Calculated properties

SrLaZnRuO6 (space group Pc); r²SCAN shifted to the HSE06 gap; refractive index at long wavelengths 2.34; electronic permittivity 5.50; refractive index at 589 nm 2.50; birefringence at long wavelengths 0.021; birefringence at 589 nm 0.039; Abbe number 8.7
Ni2VGa (space group I4/mmm); DFT (r2SCAN); volume 11.9 Å³/atom [measured: Ni2VGa (Fm-3m): volume 12.23 Å³/atom (diffraction)]
Ga2ScBa3O8 (space group C2/m, monoclinic); hybrid DFT (HSE06); computed least direct gap 2.47 eV
Ca3(SO4)3·2H2O (space group C2, monoclinic); DFT (r2SCAN); mean Bader charge (Ca) 1.70 e; mean Bader charge (H) 0.61 e; mean Bader charge (S) 4.09 e; mean Bader charge (O) -1.42 e
Al3Ti10Sb3 (space group P-62m, hexagonal); DFT (r2SCAN); interband ε2 (0.5 eV) 44; interband ε2 (0.75 eV) 39; interband ε2 (1 eV) 37; interband ε2 (1.25 eV) 35; interband ε2 (1.5 eV) 29; interband ε2 (2 eV) 20
AmKO4 (space group C2/c, monoclinic); DFT (r2SCAN); electrons per atom (filled shells, K 3p) 6.0; band centre from the valence band top (filled shells, K 3p) -11.70 eV; electrons per atom (filled shells, Am 6d) 1.6; band centre from the valence band top (filled shells, Am 6d) -3.69 eV; electrons per atom (filled shells, Am 5f) 5.9; band centre from the valence band top (filled shells, Am 5f) -2.08 eV
Cu2Pt6Fe (space group P42/mnm, tetragonal); DFT (r2SCAN); magnetic moment 0.53 μB/atom
CoSc2B6 (space group Pbam, orthorhombic); DFT (r2SCAN); field gradient Vzz (Co) 3.52 ×10²¹ V/m²; field gradient's asymmetry (Co) 0.25; quadrupole coupling size (Co) 35.7 MHz; highest NQR line (Co) 7.61 MHz
Zr6CI12 (space group R-3, rhombohedral); r²SCAN+rVV10; electron effective mass 1.80 m_e
Sc4GeTe2S (space group P2/m, monoclinic); DFT (r2SCAN); elastic constant (C11) 141 GPa; elastic constant (C12) 38.6 GPa; elastic constant (C13) 49.7 GPa; elastic constant (C22) 142 GPa; elastic constant (C23) 51.1 GPa; elastic constant (C33) 135 GPa
CeBa2SbO6 (space group C2/m, monoclinic); r²SCAN+U; sizes of spin moments (with spin-orbit coupling, Ce) 0.92 μB; net spin moment (with spin-orbit coupling) 0.99 μB per formula unit
Pd2TiSr (space group P4/mmm, tetragonal); DFT (r2SCAN); wavelength (dip in reflectance) 420 nm; reflectance (dip in reflectance) 33 %